With revPBE+D3(BJ), we obtain for InGa3O6 (Cm, monoclinic) (under uniaxial strain of -3% in the [001] direction) a computed band gap of 1.33 eV. As measured, (In0.25Ga0.75)2O3 (alloy) has a band gap of 4.55 eV (PLD film).

Calculations on cubic perovskite PbSnO3 (Pm-3m) with DFT-HSE06 yield a computed band gap of 2.68 eV. As measured, PbSnO3 (Fd-3m) has a band gap of 2.8 eV (powder, UV-vis diffuse reflectance).